* NbN [I41md], Ta substituting for Nb, 1 in 18: PBE0@PBE calculated max. energy gap near EF 1.521 eV, calculated HOMO-LUMO energy gap ΔEHL 1.521 eV [experimental value: undoped NbN (Fm-3m): band gap = 0 eV (a metal, no gap)]
* SnSi11 [No. 8], neutral vacant Si site (Va_Si) (site 11 of 11), 36-atom supercell: r²SCAN calculated max. energy gap near EF 0.469 eV, calculated HOMO-LUMO energy gap ΔEHL 0.469 eV
* 3R-WS2 [R3m]: rev-vdW-DF2 calculated max. energy gap near EF 1.008 eV, calculated HOMO-LUMO energy gap ΔEHL 1.008 eV [experimental value: optical gap = 2.07 eV (3R)]
* ScSb3Se2Te4, Sn substituting for Sb (site 2 of 3) in a sheet, 1 in 6: WC calculated max. energy gap near EF 0.604 eV, calculated HOMO-LUMO energy gap ΔEHL 0.000 eV
* cubic rubidium magnesium hydride: PBEsol+D3(BJ) calculated max. energy gap near EF 2.082 eV, calculated HOMO-LUMO energy gap ΔEHL 2.082 eV
* ordered Hf0.5Zr0.5S2 [No. 12], Bi dopant on a Zr site (Bi_Zr), with 25% bismuth: rev-vdW-DF2 calculated max. energy gap near EF 0.814 eV, calculated HOMO-LUMO energy gap ΔEHL 0.000 eV
* spinel ZnGa2O4 [Fd-3m], neutral Ga vacancy, 28-atom cell: HSEsol calculated max. energy gap near EF 2.216 eV, calculated HOMO-LUMO energy gap ΔEHL 0.000 eV, total spin magnetic moment of the cell 3 μB, maximum local spin moment 0.433 μB
* ScAl7N8 [Cm], Hg substituting for Al (site 3 of 5), 14.3% Hg: PBE0 calculated max. energy gap near EF 2.457 eV, calculated HOMO-LUMO energy gap ΔEHL 0.000 eV, total spin magnetic moment of the cell 1 μB, maximum local spin moment 0.224 μB
* ordered Ga0.5Al0.5P0.5As0.5 [No. 156], neutral interstitial As (As_i), 36-atom supercell: WC calculated max. energy gap near EF 0.206 eV, calculated HOMO-LUMO energy gap ΔEHL 0.000 eV
* GeSi2 [No. 8]: PBE calculated max. energy gap near EF 0.393 eV, calculated HOMO-LUMO energy gap ΔEHL 0.393 eV
* SnBi2Te4, nanosheet: B3LYP calculated max. energy gap near EF 1.450 eV, calculated HOMO-LUMO energy gap ΔEHL 1.450 eV
* CuPt-ordered InP0.5As0.5, neutral H interstitial defect (H_i), 28-atom supercell: PBE+D3 calculated max. energy gap near EF 0.239 eV, calculated HOMO-LUMO energy gap ΔEHL 0.000 eV
* chromium(III) oxide chloride (CrOCl), Se dopant on a Cl site (Se_Cl) in a sheet, with 25% selenium: HSE06 (remark: doubtful) calculated max. energy gap near EF 1.621 eV, calculated HOMO-LUMO energy gap ΔEHL 1.621 eV, total spin magnetic moment of the cell 11 μB, maximum local spin moment 2.915 μB
* ordered Hf0.25Zr0.75O2 [No. 25], Sn dopant on a Zr site (Sn_Zr) (site 1 of 2), 1 out of 6: PBE0@PBE calculated max. energy gap near EF 6.470 eV, calculated HOMO-LUMO energy gap ΔEHL 6.470 eV
* ordered PbZr0.5Ti0.5O3 [No. 44]: HSEsol calculated max. energy gap near EF 3.644 eV, calculated HOMO-LUMO energy gap ΔEHL 3.644 eV
* KLaTi2O6 [No. 123]: mBJ calculated max. energy gap near EF 2.881 eV, calculated HOMO-LUMO energy gap ΔEHL 2.881 eV
* Zr2TiSiO8 [No. 119]: AM05 calculated max. energy gap near EF 3.414 eV, calculated HOMO-LUMO energy gap ΔEHL 3.414 eV
* cuprite-type argentous oxide, neutral vacant O site (Va_O), 48-atom supercell: r²SCAN+D3(BJ)-ATM calculated max. energy gap near EF 0.739 eV, calculated HOMO-LUMO energy gap ΔEHL 0.739 eV [experimental value: undoped Ag2O (Pn-3m): band gap = 1.2 eV (approximate value)]
* lutetium scandium oxide (LuScO3) [No. 156], Pb dopant on a Sc site (Pb_Sc), 1 out of 6: PBE calculated max. energy gap near EF 2.343 eV, calculated HOMO-LUMO energy gap ΔEHL 0.000 eV
* ZnS [P3m1], In substituting for Zn, 1 in 18: PBE calculated max. energy gap near EF 1.641 eV, calculated HOMO-LUMO energy gap ΔEHL 0.000 eV [experimental value: undoped ZnS (phase not stated): band gap = 3.7 eV (0 K)]
* ordered Hf0.5Zr0.5O2 [No. 115], N dopant on an O site (N_O) (next to 2 Zr), 1 out of 16: HSE06@PBE calculated max. energy gap near EF 3.265 eV, calculated HOMO-LUMO energy gap ΔEHL 1.659 eV, total spin magnetic moment of the cell 1 μB, maximum local spin moment 0.226 μB
* lanthanum aluminum oxide (LaAlO3) [No. 63], Ge dopant on an Al site (Ge_Al) (site 2 of 2), 1 out of 6: LDA calculated max. energy gap near EF 2.375 eV, calculated HOMO-LUMO energy gap ΔEHL 0.253 eV [experimental value: undoped LaAlO3 (R-3c): band gap = 5.6 eV (single crystal, optical measurement)]
* KPd2O3 [R-3m], neutral Pd vacancy (6-fold site), 24-atom cell: PBEsol (remark: doubtful: the moment doesn't fit the electron count, so bands are partly filled on this k-mesh) calculated max. energy gap near EF 0.269 eV, calculated HOMO-LUMO energy gap ΔEHL 0.000 eV
* InGaMgO4 [No. 160], neutral vacant O site (Va_O) (next to 3 In and 1 Mg), 28-atom supercell: PBEsol calculated max. energy gap near EF 1.064 eV, calculated HOMO-LUMO energy gap ΔEHL 1.064 eV
* GeBi2Te4 [R-3m], Br substituting for Te (3-fold site), 1 in 16: r²SCAN+rVV10 calculated max. energy gap near EF 0.823 eV, calculated HOMO-LUMO energy gap ΔEHL 0.000 eV [experimental value: undoped GeBi2Te4 (R-3m): band gap = 0.18 eV]
* RbFeTe2 [No. 15], neutral vacant Te site (Va_Te), 32-atom supercell: PBE calculated max. energy gap near EF 0.332 eV, calculated HOMO-LUMO energy gap ΔEHL 0.332 eV
* Li3Cl2Br [No. 156], Se dopant on a Br site (Se_Br) (site 2 of 2), 1 out of 8: HSE06 calculated max. energy gap near EF 4.133 eV, calculated HOMO-LUMO energy gap ΔEHL 0.000 eV, total spin magnetic moment of the cell 1 μB, maximum local spin moment 0.519 μB
* wurtzite zinc telluride [No. 186]: PBE calculated max. energy gap near EF 1.336 eV, calculated HOMO-LUMO energy gap ΔEHL 1.336 eV [experimental value: ZnTe (P63mc): band gap = 2.3 eV (nanostructure, micro-photoluminescence of single nanowires at room temperature)]
* RbKH2 [R-3m]: HSE06 calculated max. energy gap near EF 4.206 eV, calculated HOMO-LUMO energy gap ΔEHL 4.206 eV
* beta-Ge3N4 [P63/m], C substituting for N (site 2 of 2), 12.5% C: r²SCAN (remark: doubtful) calculated max. energy gap near EF 1.132 eV
* Na2Si2Se5 [Cmcm]: PW91 calculated max. energy gap near EF 2.513 eV, calculated HOMO-LUMO energy gap ΔEHL 2.513 eV
* Ge3Si3N8 [C2], Al substituting for Si (site 1 of 2), 1 in 6: PBEsol calculated max. energy gap near EF 2.477 eV, calculated HOMO-LUMO energy gap ΔEHL 0.000 eV